Computed values

HfAgTeSe in R3m, at 8 GPa; PW91; density of states within about 0.2 eV of the Fermi energy 0.519 states/eV per atom; average band velocity magnitude at EF 4.870 10⁵ m/s
indium(II) telluride in Fm-3m; PBE+D3(BJ); volume 29.6 Å³/atom; vs measured: volume 29.22 Å³/atom (diffraction)
Nb4V2C3N3 in P3m1, biaxially strained by +1% in the (11-20) plane; PET-OMat-S (machine-learned potential); volume 10.6 Å³/atom
gallium mononitride in P63/mmc; GFN1-xTB (tight binding); volume 12.8 Å³/atom; vs measured: GaN (P63mc): volume 11.52 Å³/atom (diffraction)
Pb2Si in Imm2, at 4 GPa; LAK; volume 32.7 Å³/atom
MnCoNi6 in P4/mmm; LDA; volume 10.3 Å³/atom
CdB4Ge in Pmmm; MACE-MPA-0 (machine-learned potential) (remark: doubtful: it relaxed to a cell whose proportions differ from the given one's by over 8%); minimum optical phonon frequency ω_min at the Γ point (imaginary modes negative) -223.3 cm^-1
TaV2MoSi4 in Pmmm, at 4 GPa; PBE; density of states within about 0.2 eV of the Fermi energy 0.634 states/eV per atom
BiMn2CoO6 in Cmc21; r2SCAN; magnetic moment 0.40 Bohr magnetons per atom
BiSbTe3 in R3m; GW (G₀W₀@PBE); calculated smallest direct gap 0.282 eV
Fe2PtNi in P2/m; PBEsol; magnetic moment 1.56 Bohr magnetons per atom
Hf2CN in P4/mmm, ε_biax = -2.4% in the (001) plane, all other strains zero; revTPSS; density of states within about 0.2 eV of the Fermi energy 0.210 states/eV per atom; average band velocity magnitude at EF 9.274 10⁵ m/s; strain energy per atom 32.74 meV/atom; average in-plane stress (tensile positive) -19.44 GPa
ZrHf3Si4 in Pmm2, at 12 GPa; PBE; density of states within about 0.2 eV of the Fermi energy 0.398 states/eV per atom
niobium monophosphide in P63/mmc; MS2; density of states within about 0.2 eV of the Fermi energy 0.646 states/eV per atom; average band velocity magnitude at EF 3.489 10⁵ m/s
Cu2PbZrTe4 in Pm; PET-OMat-S (machine-learned potential); shear modulus (VRH average) 20.03 GPa; polycrystalline Young's modulus (Hill) 52.90 GPa; Poisson's ratio νH in the Hill approximation 0.321; longitudinal wave speed cL in a polycrystal 3.307 km s⁻¹; aggregate shear-wave velocity VS 1.699 km s⁻¹; Debye temperature from elastic wave velocities 186.6 K
CdCuO2 in P-4m2; PBEsol (remark: without LO-TO splitting); highest optical phonon frequency at Γ 565 cm^-1
Pb2Cd2S3Se in P3m1; PBEsol; ΔEf -0.44 eV atom⁻¹
Cd4Zn2SeS5 in P3m1; GLLB-SC; calculated energy gap 1.76 eV
Cr2OSI2 in Pmm2; LDA+U; maximum local spin moment 3.078 μ_B
InGaS2 in R3m; PBE+D3(BJ); volume 23.7 Å³/atom
stannite copper zinc tin selenide, biaxially strained by -2.4% in the (110) plane; PBE; volume 23.3 Å³/atom; vs measured: unstrained Cu2ZnSnSe4 (I-42m): volume 22.93 Å³/atom (diffraction)
Rb4ZrSe4 in P-43m, biaxially strained by -1% in the (110) plane; HSE06@PBE; calculated energy gap 3.65 eV
InScO3 in P3m1; GW (G₀W₀@PBE); calculated energy gap 3.09 eV
monoclinic caustic soda, under uniaxial strain of -1.5% in the [010] direction; PBEsol; minimum optical phonon frequency ω_min at the Γ point (imaginary modes negative) -374.2 cm^-1